{"formula": "ScZrSi", "sg": "P4/nmm, tetragonal", "case": "neutral Zr-on-Sc antisite defect, 24-atom simulation cell", "xc": "HSE06 hybrid DFT", "density of states within about 0.4 eV of the Fermi energy [states/eV per atom]": 0.553}
{"formula": "Ni8Sb", "sg": "I4/mmm, tetragonal", "case": "neutral Ni vacancy (next to 11 Ni and 1 Sb), 27-atom simulation cell", "xc": "MVS", "density of states within about 0.4 eV of the Fermi energy [states/eV per atom]": 1.247, "spin polarization around the Fermi energy [%]": -70.45, "net spin magnetization integrated over the cell [Bohr magnetons]": 12, "maximum spin magnetic moment on a single atom [Bohr magnetons]": 0.710}
{"formula": "V6CoPd", "sg": "Pm-3", "case": "neutral Pd vacancy, 32-atom cell", "xc": "GGA-PBEsol", "density of states within about 0.4 eV of the Fermi energy [states/eV per atom]": 1.224}
{"formula": "Pb5CdS6", "sg": "C2/m, monoclinic", "case": "(010) slab, 18.5 Å slab", "xc": "r²SCAN+rVV10", "surface energy σ [J m-2]": 0.6}
{"formula": "SrTaNO2", "sg": "P4mm, tetragonal", "case": "P dopant on a N site, 1-in-6 replacement", "xc": "HISS", "calculated largest Eg near the Fermi energy [eV]": 3.041, "calculated HOMO-LUMO energy gap ΔEHL [eV]": 3.041, "measured": "undoped SrTaNO2 (alloy, I4/mcm): band gap 2.11 eV"}
{"formula": "TaCuAl6", "sg": "P4/mmm", "case": "Zn substituting for Cu, 1 in 4", "xc": "SCAN+rVV10", "density of states within about 0.4 eV of the Fermi energy [states/eV per atom]": 0.494}
{"formula": "BaMgPt2Al", "sg": "I-4m2, tetragonal", "case": "Pd dopant on a Pt site, 1-in-10 replacement", "xc": "HSE06 hybrid DFT", "density of states within about 0.4 eV of the Fermi energy [states/eV per atom]": 0.390}
{"formula": "La3Ni3Ge2", "case": "film with its surfaces parallel to the (001) planes, ca. 8 Å thick, in the ordered crystal's own setting, outermost La sites occupied by Y", "xc": "r2SCAN meta-GGA", "workfunction [eV]": 4.1}
{"formula": "Ge10Si5C", "sg": "Pm, monoclinic", "case": "In dopant on a Ge site (site 3 of 10), 1-in-20 replacement", "xc": "r2SCAN meta-GGA", "density of states within about 0.4 eV of the Fermi energy [states/eV per atom]": 0.107}
{"formula": "Zr2Pt9Sn", "sg": "P4/mmm, tetragonal", "case": "neutral Sn-on-Pt antisite defect (site 2 of 4), 24-atom supercell, elemental reference states", "xc": "GGA-PBEsol", "formation enthalpy [eV]": 2.4}
{"formula": "Nb3MnSe6", "sg": "P6322, hexagonal", "case": "Ti dopant on a Nb site (site 2 of 2), 1-in-12 replacement", "xc": "r2SCAN meta-GGA", "remark": "doubtful: the average over energy may be far from the value at the Fermi level itself, and can even change the other way", "spin polarization around the Fermi energy [%]": 44.73}
{"formula": "ordered Zr0.5Ti0.5B2", "sg": "P6/mmm, hexagonal", "case": "Nb dopant on a Ti site, 11.1% Nb-doped", "xc": "r2SCAN meta-GGA", "lattice parameter along the a axis [Å]": 3.100, "unit-cell edge length c [Å]": 6.798, "average distance from the dopant site to its 12 nearest neighbors [Å]": 2.415, "change in average atomic volume [%]": 0.413}
{"formula": "LaSc5Rh4", "sg": "P4/mmm", "xc": "HSE06 hybrid DFT", "remark": "doubtful", "density of states within about 0.2 eV of the Fermi energy [states/eV per atom]": 0.437}
{"formula": "MnFePtNi3", "sg": "P4mm, tetragonal", "xc": "GGA-PBEsol", "bulk elastic modulus [GPa]": 189}
{"formula": "Ba3Hf2ZrO9", "sg": "P-3m1", "case": "Ta substituting for Hf, 1 in 6", "xc": "HSE06 hybrid DFT", "remark": "doubtful: it includes the strain energy of another functional's geometry", "ΔE_sub [eV]": 3.3}
{"formula": "KIrS2", "sg": "R3m, rhombohedral", "case": "Sb dopant on a S site (site 1 of 2), 1-in-14 replacement", "xc": "HSE06 hybrid DFT", "calculated largest Eg near the Fermi energy [eV]": 1.916, "calculated HOMO-LUMO energy gap ΔEHL [eV]": 0.000}